Formula, Space group, System, Theory, Remark, Result, expt.
Ag3NbSe2Te2, Cmm2, -, PBEsol, -, computed largest eigenvalue gap in the neighborhood of the Fermi level 1.028 eV; computed E_LUMO − E_HOMO 1.028 eV, -
trigonal In5GaSe6 (indium gallium selenide), #156, -, DD-RSH-CAM, -, computed largest eigenvalue gap in the neighborhood of the Fermi level 1.332 eV; computed E_LUMO − E_HOMO 1.332 eV, -
monoclinic Ge4SSe3, #6, -, LDA, -, computed largest eigenvalue gap in the neighborhood of the Fermi level 0.862 eV; computed E_LUMO − E_HOMO 0.862 eV, "GeS0.25Se0.75 (alloy, Pnma): band gap = 1.27 eV (nanostructure, diffuse reflectance)"
Ge2Si5, I-4m2, "neutral Ge interstitial, 70-atom cell", WC, -, computed largest eigenvalue gap in the neighborhood of the Fermi level 0.345 eV; computed E_LUMO − E_HOMO 0.000 eV, -
monoclinic Ag2CrGaO4 (silver chromium gallium oxide), #12, "neutral vacancy on the oxygen sublattice (next to 1 Ag and 3 Ga), 32-atom supercell", PBEsol, -, computed largest eigenvalue gap in the neighborhood of the Fermi level 0.697 eV; computed E_LUMO − E_HOMO 0.697 eV, -
M-type LuTaO4, C2/c, "Cd substituting for Ta, 12.5% Cd", HSE06, -, computed largest eigenvalue gap in the neighborhood of the Fermi level 3.485 eV; computed E_LUMO − E_HOMO 0.612 eV; cell spin magnetic moment 3 μB; maximum spin magnetic moment on a single atom 0.820 μB, -
orthorhombic InGa3N4 (indium gallium nitride), #25, "neutral gallium-on-indium antisite, 32-atom supercell", HSE06, -, computed largest eigenvalue gap in the neighborhood of the Fermi level 2.151 eV; computed E_LUMO − E_HOMO 2.151 eV, "In0.25Ga0.75N (alloy, wurtzite, P63mc): band gap = 2.71 eV (film, spectroscopic ellipsometry)"
anti-bixbyite magnesium nitride, -, "chromium substituting for magnesium, sublattice concentration 1/24", HISS, -, computed largest eigenvalue gap in the neighborhood of the Fermi level 2.330 eV; computed E_LUMO − E_HOMO 2.330 eV; cell spin magnetic moment 4 μB; maximum spin magnetic moment on a single atom 3.132 μB, "undoped Mg3N2 (anti-bixbyite, Ia-3): band gap = 2.8 eV"
rhombohedral Fr2HCl, #166, -, RS-DDH, -, computed largest eigenvalue gap in the neighborhood of the Fermi level 5.301 eV; computed E_LUMO − E_HOMO 5.301 eV, -
tetragonal In3GaP4 (indium gallium phosphide), #115, -, r2SCAN, -, computed largest eigenvalue gap in the neighborhood of the Fermi level 1.158 eV; computed E_LUMO − E_HOMO 1.158 eV, "In0.75Ga0.25P (P63mc): band gap = 1.6 eV (nanostructure, 10 K, photoluminescence assigned to band-to-band emission)"
monoclinic In2B3N5, #8, "neutral vacancy on the nitrogen sublattice (site 4 of 5), 30-atom supercell", HSE06, -, computed largest eigenvalue gap in the neighborhood of the Fermi level 0.597 eV; computed E_LUMO − E_HOMO 0.000 eV, -
Y3Sc3In2N8, Pm, "Pb substituting for In (site 1 of 2), 1 in 4", vdW-DF3-opt1, -, computed largest eigenvalue gap in the neighborhood of the Fermi level 0.377 eV; computed E_LUMO − E_HOMO 0.000 eV, -
rhombohedral Mg2ZnWO6 (magnesium zinc tungsten oxide), #146, "gallium substituting for magnesium (site 2 of 2), sublattice concentration 1/8", r2SCAN, -, computed largest eigenvalue gap in the neighborhood of the Fermi level 2.986 eV; computed E_LUMO − E_HOMO 0.142 eV, -
monoclinic Cd4ZnTe5 (cadmium zinc telluride), #8, -, TPSSh, -, computed largest eigenvalue gap in the neighborhood of the Fermi level 1.558 eV; computed E_LUMO − E_HOMO 1.558 eV, "Cd0.8Zn0.2Te (alloy, F-43m): optical gap = 1.57 eV (300 K, transmission cut-on energy, optical transmission)"
rhombohedral InGaZnO4 (IGZO), #160, -, DD-r²SCANH, -, computed largest eigenvalue gap in the neighborhood of the Fermi level 3.737 eV; computed E_LUMO − E_HOMO 3.737 eV, "InGaZnO4 (R-3m): band gap = 3.27 eV (powder, optical gap)"
beta-gallium oxide, #12, "phosphorus substituting for gallium (6-fold site), sublattice concentration 1/16", HSE06, doubtful, computed largest eigenvalue gap in the neighborhood of the Fermi level 2.214 eV, undoped Ga2O3 (C2/m): band gap = 4.9 eV (direct)
monoclinic LiHSe (lithium hydrogen selenide), #9, -, r²SCAN+rVV10, -, computed largest eigenvalue gap in the neighborhood of the Fermi level 3.191 eV; computed E_LUMO − E_HOMO 3.191 eV, -
tetragonal In6P5As, #115, "carbon substituting for phosphorus (site 2 of 3), sublattice concentration 1/10", HSE06, -, computed largest eigenvalue gap in the neighborhood of the Fermi level 1.047 eV; computed E_LUMO − E_HOMO 0.000 eV, -
orthorhombic SiO2 (silica), #58, -, HSE06, -, computed largest eigenvalue gap in the neighborhood of the Fermi level 7.377 eV; computed E_LUMO − E_HOMO 7.377 eV, SiO2 (phase not stated): band gap = 9.0 eV (300 K)
Cd5ZnS3Se3, R3, "Sb substituting for Se (site 3 of 3), 1 in 12", r2SCAN, -, computed largest eigenvalue gap in the neighborhood of the Fermi level 0.599 eV; computed E_LUMO − E_HOMO 0.000 eV, -
cadmium germanium phosphide chalcopyrite, -, "tellurium substituting for cadmium, sublattice concentration 1/10", r2SCAN, -, computed largest eigenvalue gap in the neighborhood of the Fermi level 0.986 eV; computed E_LUMO − E_HOMO 0.986 eV, "undoped CdGeP2 (chalcopyrite, I-42d): band gap = 1.8 eV (298 K)"
Mo2SSeTe2, -, "neutral vacancy on the tellurium sublattice (site 2 of 2) in a sheet, 36-atom supercell", r²SCAN+D3(BJ), -, computed largest eigenvalue gap in the neighborhood of the Fermi level 0.994 eV; computed E_LUMO − E_HOMO 0.994 eV, -
trigonal SrPbTeO6, #149, "neutral strontium interstitial, 27-atom supercell", HSE06, -, computed largest eigenvalue gap in the neighborhood of the Fermi level 2.204 eV; computed E_LUMO − E_HOMO 2.204 eV, -
gamma-InSe, R3m, "Al substituting for In (site 2 of 2), 1 in 14", r²SCAN+D3(BJ), -, computed largest eigenvalue gap in the neighborhood of the Fermi level 0.963 eV; computed E_LUMO − E_HOMO 0.963 eV, "undoped InSe (γ, R3m): band gap = 1.25 eV (single crystal, 298 K, PL peak energy, exfoliated multilayer flake about 20 nm thick, photoluminescence)"
monoclinic In3GaAl2P6 (indium gallium aluminum phosphide), #6, "neutral vacancy on the aluminum sublattice (site 2 of 2), 24-atom supercell", HSEsol, "doubtful: the moment doesn't fit the electron count, so bands are partly filled on this k-mesh", computed largest eigenvalue gap in the neighborhood of the Fermi level 1.124 eV; computed E_LUMO − E_HOMO 0.000 eV; cell spin magnetic moment 1.246 μB; maximum spin magnetic moment on a single atom 0.322 μB, -
tetragonal SrCuAs (strontium copper arsenide), #109, -, HSE06, -, computed largest eigenvalue gap in the neighborhood of the Fermi level 0.624 eV; computed E_LUMO − E_HOMO 0.624 eV, -
tetragonal Cu2ZnSnS4 (CZTS), #121, "selenium substituting for copper, sublattice concentration 1/10", HLE16, -, computed largest eigenvalue gap in the neighborhood of the Fermi level 0.829 eV; computed E_LUMO − E_HOMO 0.000 eV, -
monoclinic WSSe, #6, "neutral vacancy on the tungsten sublattice (next to 2 S and 4 Se), 24-atom supercell", HSEsol, -, computed largest eigenvalue gap in the neighborhood of the Fermi level 0.294 eV; computed E_LUMO − E_HOMO 0.294 eV, "WSSe (P3m1): optical gap = 1.9 eV (film, 1 layer, 0 K, photoluminescence)"
monoclinic NaBiHf2O6 (sodium bismuth hafnium oxide), #12, "vanadium substituting for hafnium, sublattice concentration 1/6", HISS, -, computed largest eigenvalue gap in the neighborhood of the Fermi level 4.571 eV; computed E_LUMO − E_HOMO 4.571 eV; cell spin magnetic moment 1 μB, -
monoclinic Mg3Zn4O7 (magnesium zinc oxide), #12, "neutral magnesium-on-zinc antisite (site 1 of 2), 42-atom supercell", DD-RSH-CAM, -, computed largest eigenvalue gap in the neighborhood of the Fermi level 5.865 eV; computed E_LUMO − E_HOMO 5.865 eV, -
monoclinic Pb4SnS3Se2, #8, -, HSE06, -, computed largest eigenvalue gap in the neighborhood of the Fermi level 0.757 eV; computed E_LUMO − E_HOMO 0.757 eV, -
cubic CsKSiH6, #216, "neutral vacancy on the cesium sublattice, 72-atom supercell", PBEsol, -, computed largest eigenvalue gap in the neighborhood of the Fermi level 2.065 eV; computed E_LUMO − E_HOMO 0.000 eV, -